Calculated properties

Task: estimate the DFT-r2SCAN result for Ni₂ZnAl₂ (#164).
Answer: calculated VBM–CBM gap 0.0 eV

Q: What does DFT-PBEsol give for the (100) surface of Pt₄Ni₅ (#139) (15.6 Å thick)?
A: The calculated VBM–CBM gap is 0.0 eV.

Task: estimate the DFT-r2SCAN result for the neutral H interstitial (Hᵢ) in SrPd₂Ga (#194) (32-site supercell).
Answer: average DOS within approximately ±0.4 eV of the Fermi level 0.409 states/eV per atom

Task: estimate the PET-OMat-S (machine-learned potential) result for Hf substituting for Y (HfY) (10-fold site) in Y₂NiGe₆ (#6) (substituted fraction x = 1/8).
Answer: energy of substitution 1.0 eV

Task: estimate the DFT-HSE06 result for Be₂Ru (#194).
Answer: calculated VBM–CBM gap 0.0 eV
When Be2Ru (phase not stated) is measured, the band gap is 0 eV (a metal, no gap).

Task: estimate the DFT-PBEsol result for the (112̄0) surface of Ba₆Sr₈Ni (#148) (11.3 Å thick).
Answer: E_vac − EF 2.4 eV

Q: What does DFT (LDA) give for a neutral Al-on-Ga antisite defect (AlGa) in GaAlS₃ (#155) (40-atom cell, μi = μi(pure element)) (remark: doubtful: it includes the strain energy of another functional's geometry)?
A: The defect formation enthalpy ΔHf is -1.3 eV.

Q: What does AM05 give for Pt substituting for Ni in Nb6NiAu (Pm-3) (1 in 4)?
A: The average DOS within approximately ±0.4 eV of the Fermi level is 1.157 states/eV per atom.

Q: What does DFT-HSE06 give for the (010) surface of Ti2Ta2Zn (Fmmm) (8.7 Å film)?
A: The calculated VBM–CBM gap is 0.0 eV.

Q: What does DFT-r2SCAN give for a neutral Ga-on-In antisite (site 3 of 3) in In5Ga3As8 (P3m1) (32-atom cell, from the pure elements)?
A: The defect formation enthalpy ΔHf is -0.1 eV.

Q: What does DFT-r2SCAN give for the neutral F interstitial (Fᵢ) in ordered Hf₀.₅Ti₀.₅Se₂ (#74) (24-site supercell) (remark: doubtful)?
A: The total spin moment ms of the cell is 0.301 Bohr magnetons and the maximum site-projected spin moment is 0.122 Bohr magnetons.

Q: What does HSE12 give for Bi substituting for Sn (BiSn) in HfPd₉Sn₂ (#123) (substituted fraction x = 1/4)?
A: The average DOS within approximately ±0.4 eV of the Fermi level is 0.185 states/eV per atom.

Q: What does MS2 give for GeSi7 (R-3m)?
A: The average DOS within approximately ±0.4 eV of the Fermi level is 0.449 states/eV per atom.

Task: estimate the DFT (LDA) result for the (100) surface of YHOSe (#11) (10.3 Å thick).
Answer: electron affinity 3.2 eV

Q: What does DFT-r2SCAN give for the (100) surface of Ca₃Hf₂TaN₆ (#12) (13.9 Å thick)?
A: The average DOS within approximately ±0.2 eV of the Fermi level is 0.134 states/eV per atom.

Task: estimate the DFT-r2SCAN result for a neutral O vacancy (VO) in Y₉In₃O₂ (#164) (28-site supercell).
Answer: average DOS within approximately ±0.4 eV of the Fermi level 0.873 states/eV per atom

Task: estimate the DFT (LDA) result for the (111) surface of Ti6CSb2 (Fm-3m) (4.8 Å film).
Answer: average DOS within approximately ±0.2 eV of the Fermi level 1.375 states/eV per atom

Task: estimate the HSE06+D3(BJ) result for an ultrathin sheet of ordered HfS₁.₇₅Se₀.₂₅ (#8) (2 monolayers).
Answer: electron affinity 4.9 eV

Q: What does MEAM (force field) give for TiV₂ (#194) (remark: without LO-TO splitting)?
A: The ω_max(Γ) is 332 1/cm.

Q: What does DFT-PBEsol give for the (100) surface of SrIrNiSb₂ (#129) (13.6 Å thick)?
A: The average DOS within approximately ±0.2 eV of the Fermi level is 0.637 states/eV per atom.

Q: What does HSE12s give for Ta substituting for W (TaW) in Nb₂WTiSi₄ (#25) (substituted fraction x = 1/4)?
A: The average DOS within approximately ±0.4 eV of the Fermi level is 0.357 states/eV per atom.

Task: estimate the DFT (LDA) result for Sc substituting for vanadium (Sc_V) (site 1 of 3) in pentavanadium octasulfide (V₅S₈) (#12) (substituted fraction x = 1/10) (remark: doubtful: it includes the strain energy of another functional's geometry).
Answer: energy of substitution -1.8 eV

Task: estimate the MACE-MPA-0 (machine-learned potential) result for Ga4SiO8 (C2/m).
Answer: formation energy from the elements -2.2 eV/atom

Q: What does DD-r2SCANH give for Al substituting for In (AlIn) (site 2 of 2) in ε-indium monoselenide (substituted fraction x = 1/16)?
A: The calculated largest energy gap near the Fermi level is 1.596 eV and the calculated energy gap between occupied and unoccupied states is 1.596 eV.
As measured, undoped InSe (P-6m2) has a band gap of 1.31 eV (4 K, near-band-edge photoluminescence peak).